PET-OMat-S (machine-learned potential) gives Br6 Ge1 K2 (space group Fm-3m) a volume of 33 Å³/atom.

MACE-MPA-0 (machine-learned potential) gives Ba2 La1 Nb1 O6 (space group P4/mmm) a volume of 17 Å³/atom. Experiment gives Ba2 La1 Nb1 O6 (C2/m) a volume of 16.10 Å³/atom (diffraction).